First-principles data

[r2SCAN+SOC] PaIr3 (space group Pm-3m), +2.4% biaxial strain in the (001) plane: density of electronic states g(E) within roughly 0.2 eV on either side of the Fermi level = 0.457 states/eV per atom, average Fermi velocity = 5.958 10⁵ m/s, E(ε) − E(0) = 25.83 meV atom⁻¹, average in-plane stress (tensile positive) = 9.847 GPa
[RPBE] CoNi3Sn4 (space group R3): density of electronic states g(E) within roughly 0.2 eV on either side of the Fermi level = 0.677 states/eV per atom
[DFT (PBEsol)] Sn3Sb (space group Pmmm): density of electronic states g(E) within roughly 0.2 eV on either side of the Fermi level = 0.542 states/eV per atom
[DFT (LDA)] As2BaMo2 (space group I4/mmm): density of electronic states g(E) within roughly 0.2 eV on either side of the Fermi level = 0.686 states/eV per atom
[DFT (PBEsol)] MnAu (space group Pm-3m) (remark: not the ground state): density of electronic states g(E) within roughly 0.2 eV on either side of the Fermi level = 0.625 states/eV per atom, average Fermi velocity = 5.990 10⁵ m/s, spin polarization near the Fermi level = -48.19 %, largest on-site spin moment = 3.732 μ_B [measured: MnAu (distorted CsCl type, P4/mmm): ordered moment = 3.5 μB (for Mn)]
[DFT (PBEsol)] InAl3 (space group P63/mmc) (remark: doubtful): density of electronic states g(E) within roughly 0.2 eV on either side of the Fermi level = 0.383 states/eV per atom
[DFT (PBE)] δ-tungsten mononitride, +2.4% strain applied along the [1-100] axis: density of electronic states g(E) within roughly 0.2 eV on either side of the Fermi level = 0.534 states/eV per atom, average Fermi velocity = 6.783 10⁵ m/s, applied uniaxial stress (σ > 0 for tension) = 11.69 GPa
[DFT (PBEsol)] Mn3Sn (space group I4/mmm), +2.4% biaxial strain in the (001) plane: density of electronic states g(E) within roughly 0.2 eV on either side of the Fermi level = 0.632 states/eV per atom, average Fermi velocity = 2.606 10⁵ m/s, spin polarization near the Fermi level = -63.35 %, largest on-site spin moment = 3.158 μ_B, E(ε) − E(0) = 9.913 meV atom⁻¹, average in-plane stress (tensile positive) = 4.765 GPa [measured: unstrained Mn3Sn (P63/mmc): ordered moment = 3 μB (for Mn, by neutron diffraction)]
[DFT (PBE)] AgW (space group Cmmm): density of electronic states g(E) within roughly 0.2 eV on either side of the Fermi level = 0.703 states/eV per atom, average Fermi velocity = 5.366 10⁵ m/s
[DFT (PBEsol)] L12 Fe3Pt, (001)-plane biaxial strain: +1.2%: density of electronic states g(E) within roughly 0.2 eV on either side of the Fermi level = 1.142 states/eV per atom, average Fermi velocity = 3.140 10⁵ m/s, spin polarization near the Fermi level = -45.08 %, largest on-site spin moment = 2.623 μ_B, E(ε) − E(0) = 1.259 meV atom⁻¹, average in-plane stress (tensile positive) = 1.096 GPa [measured: unstrained Fe3Pt (Cu3Au type, Pm-3m): ordered moment = 2.7 μB (for Fe, 4.2 K, atomically ordered)]
[DFT (PBEsol)] ZrSi2NbN4 (space group Cmmm): density of electronic states g(E) within roughly 0.2 eV on either side of the Fermi level = 0.392 states/eV per atom
[AM05] NaMnSb (space group P4/nmm) (remark: not the ground state): density of electronic states g(E) within roughly 0.2 eV on either side of the Fermi level = 0.648 states/eV per atom, spin polarization near the Fermi level = -30.32 %, largest on-site spin moment = 3.799 μ_B [measured: ordered moment = 4.08 μB (powder, for Mn, 24 K, neutron diffraction)]
[DFT (PBE)] TaIrCo2 (space group P4/mmm): density of electronic states g(E) within roughly 0.2 eV on either side of the Fermi level = 0.769 states/eV per atom, average Fermi velocity = 3.201 10⁵ m/s
[DFT (r2SCAN)] Co3Ni (space group P2/m), +1.5% uniaxial strain along [001]: density of electronic states g(E) within roughly 0.2 eV on either side of the Fermi level = 0.777 states/eV per atom, spin polarization near the Fermi level = -66.24 %, largest on-site spin moment = 1.849 μ_B
[DFT (PBE)] ordered W0.8Mo0.2 (space group C2/m): density of electronic states g(E) within roughly 0.2 eV on either side of the Fermi level = 0.494 states/eV per atom
[DFT (PBE)] CoMo (space group R-3m) (remark: not the ground state): density of electronic states g(E) within roughly 0.2 eV on either side of the Fermi level = 1.178 states/eV per atom, average Fermi velocity = 4.356 10⁵ m/s, spin polarization near the Fermi level = -8.90 %, largest on-site spin moment = 0.675 μ_B
[DFT (r2SCAN)] Ge2HfSi2Zr (space group C2), -2.25% strain applied along the [001] axis: density of electronic states g(E) within roughly 0.2 eV on either side of the Fermi level = 0.285 states/eV per atom
[DFT (PBE)] Si2TaTi (space group Immm), (010)-plane biaxial strain: +1%: density of electronic states g(E) within roughly 0.2 eV on either side of the Fermi level = 0.505 states/eV per atom, average Fermi velocity = 5.355 10⁵ m/s, E(ε) − E(0) = 3.360 meV atom⁻¹, average in-plane stress (tensile positive) = 3.449 GPa
[PBE+D3(BJ)] Al2As3Ga3N2 (space group R3m): density of electronic states g(E) within roughly 0.2 eV on either side of the Fermi level = 0.068 states/eV per atom
[DFT (PBEsol)] CoS3Sb (space group P4mm), under an applied pressure of 7.5 GPa: density of electronic states g(E) within roughly 0.2 eV on either side of the Fermi level = 0.705 states/eV per atom
[DFT (PBEsol)] cobalt monoaluminide (space group R-3m), (0001)-plane biaxial strain: +1%: density of electronic states g(E) within roughly 0.2 eV on either side of the Fermi level = 0.786 states/eV per atom, average Fermi velocity = 2.717 10⁵ m/s, spin polarization near the Fermi level = -45.69 %, largest on-site spin moment = 1.540 μ_B
[DFT (PBE)] Mo2ReS3Se3, 2D slab, in-plane εxx = εyy = -2%: density of electronic states g(E) within roughly 0.2 eV on either side of the Fermi level = 0.525 states/eV per atom, E(ε) − E(0) = 8.720 meV atom⁻¹, mean in-plane 2D stress (positive = tensile) = -2.075 N/m
[DFT (r2SCAN)] As3BiSe2Te4 (space group Imm2), lattice fixed to that of BiSb3Se2Te4: density of electronic states g(E) within roughly 0.2 eV on either side of the Fermi level = 0.486 states/eV per atom
[DFT (LDA)] nickel diarsenide (space group Pnnm), lattice fixed to that of CuAs2: density of electronic states g(E) within roughly 0.2 eV on either side of the Fermi level = 0.467 states/eV per atom